Computed values

Mn2Co3Si in P6_3/mmc, No. 194; DFT-r2SCAN; volume: 12 Å³ per atom
Ti2Cr2CN3 in Cmm2, No. 35, [001] axis strained uniaxially by +0.5%; DFT-PBEsol; volume: 9 Å³ per atom
ordered Sn0.5Ge0.5Sc2Se4 in R3m, No. 160; PET-MAD-S 1.6 (machine-learned potential); volume: 27 Å³ per atom
Sc4As2SbSe in P2/m, +3.6% biaxial strain in the (001) plane; PET-OMat-S (machine-learned potential); volume: 23 Å³ per atom
C5H5FIN in P2_1/m, No. 11, pressure: 1.5 GPa; rVV10; volume: 12 Å³ per atom
K2BaSnI6 in R3, No. 146; DFT-HSE06; volume: 50 Å³ per atom
Fe3Ir2Ni5 in P3m1, No. 156; DFT-PBEsol; volume: 12 Å³ per atom
Mg2ZrCu in I4/mmm, No. 139; EAM (force field); volume: 19 Å³ per atom
Eu2H3Cl in P-3m1, No. 164, (0001)-plane biaxial strain: +1.6%; PET-OMat-S (machine-learned potential); volume: 16 Å³ per atom
MgGeTe2 in P4/mmm, No. 123; r²SCAN+rVV10; volume: 26 Å³ per atom
hafnium monosulfide in P6_3/mmc, No. 194; DFT-HSE06; volume: 17 Å³ per atom
carbon disulfide in P4_2/mnm, No. 136, (001)-plane biaxial strain: +2.25%; DFT (LDA); volume: 23 Å³ per atom
MgGeAl2In2O8 in Cm, No. 8; SevenNet-0 (machine-learned potential) (remark: doubtful: it relaxed to a cell whose proportions differ from the given one's by over 8%); volume: 12 Å³ per atom
C14H14N4O4 in P-1, at 2 GPa; rVV10; volume: 8 Å³ per atom [experiment: C14H14N4O4 (P-1) at ambient pressure: volume 9.93 Å³/atom (298 K, diffraction)]
Mn3Fe3PdNi in Cmcm, No. 63, pressure: 3 GPa; SevenNet-0 (machine-learned potential); volume: 12 Å³ per atom
HgSnSe in R3m; SevenNet-0 (machine-learned potential); volume: 38 Å³ per atom
Ag4Co3IrTe8 in R-3m, No. 166, (0001)-plane biaxial strain: -1%; DFT-PBEsol; volume: 24 Å³ per atom
Ti4SnC2Se in P-6m2; PET-MAD-S 1.6 (machine-learned potential); volume: 14 Å³ per atom
W2CoNiAl4 in P4/mmm, No. 123; DFT-r2SCAN; volume: 13 Å³ per atom
Hg7Al in Fm-3m, No. 225; DFT-PBEsol; volume: 22 Å³ per atom
L12 PuAl3; DFT-PBEsol; volume: 19 Å³ per atom
RuAsSe in P2_1, No. 4, (001)-plane biaxial strain: +3%; DFT-r2SCAN; volume: 19 Å³ per atom
HfCr3Al2C2 in P3m1, No. 156; TM; volume: 12 Å³ per atom
Ni2AgIr4 in Imm2, No. 44; PET-OMat-S (machine-learned potential); volume: 14 Å³ per atom